| Compound | Space group | Case | Method | Remark | Result | lab value |
|---|---|---|---|---|---|---|
| AuAlSe₂ | P3m1 | - | SevenNet-l3i5 (machine-learned potential) | without LO-TO splitting | highest-frequency Γ mode without LO–TO splitting 341 cm^-1 | - |
| Sn₂OF₂ | C2/m | (100) biaxial strain, ε = +0.8% | HSE06 hybrid DFT | doubtful: the cell may not be fully relaxed | calculated E_g 3.30 eV | - |
| ordered Hf₀.₄Zr₀.₆O₂ | R3̄m | at p = 2 GPa | TPSS | - | volume 10.9 Å^3/atom | - |
| L10 NiFe | - | (001) biaxial strain, ε = +1% | EAM (force field) | without LO-TO splitting | highest-frequency Γ mode without LO–TO splitting 518 cm^-1 | - |
| Ta₃Al | Pm3̄n | - | AM05 | - | density of states N(E) averaged over approximately E_F ± 0.2 eV 1.411 states/eV per atom | - |
| CuPt-ordered GaP₀.₅As₀.₅ | - | cell parameters taken from Al₂PAs | RPBE | - | calculated E_g 1.03 eV | unstrained GaP0.5As0.5 (alloy, F-43m): band gap 2.0 eV (300 K) |
| WC-type MoP | - | under uniaxial strain of -0.8% in the [0001] direction | optB88-vdW | - | density of states N(E) averaged over approximately E_F ± 0.2 eV 0.422 states/eV per atom; Fermi velocity averaged over the Fermi surface 5.803 10⁵ m/s; elastic strain energy 1.150 meV per atom; uniaxial stress σ (positive in tension) -3.069 GPa | - |
| PbSiGe₂ | P3m1 | under uniaxial strain of -0.75% in the [112̄0] direction | DFT (PBEsol) | - | density of states N(E) averaged over approximately E_F ± 0.2 eV 0.145 states/eV per atom; elastic strain energy 0.447 meV per atom; uniaxial stress σ (positive in tension) -0.639 GPa | - |
| InBBi₂ | R3m | - | DFT (PBE) | - | density of states N(E) averaged over approximately E_F ± 0.2 eV 0.541 states/eV per atom; Fermi velocity averaged over the Fermi surface 6.218 10⁵ m/s | - |
| ScCu3In2O6 | C2/m | -2.25% uniaxial strain along [100], other dimensions held | DFT (PBE) | - | m_e* 0.57 m_0 | - |
| ordered InTe₀.₅Se₀.₅ | R3m | - | DFT-LDA | doubtful | second-order elastic constant C44 9.84 GPa; VRH Poisson's ratio 0.280 | - |
| CaRuO₃ | I4/mcm | - | LAK | doubtful: it includes the strain energy of another functional's geometry | heat of formation -2.14 eV/atom | - |
| WC-type NbN | - | - | DFT (PBE) | without LO-TO splitting | highest-frequency Γ mode without LO–TO splitting 521 cm^-1 | - |
| NiTi₂S₂Se₂ | Cm | under uniaxial strain of -3% in the [100] direction, other dimensions fixed | PET-OMat-S (machine-learned potential) | - | elastic strain energy 7.344 meV per atom; uniaxial stress σ (positive in tension) -4.714 GPa | - |
| NiO | Cmce | cell parameters taken from SnO | r²SCAN+rVV10 | - | maximum atom-resolved spin moment 1.553 μB | unstrained NiO (Fm-3m): ordered moment 2 μB (for Ni, bulk) |
| MnVO₃ | R3̄ | - | DFT (PBEsol) | - | magnetic moment per atom 0.80 μB per atom | - |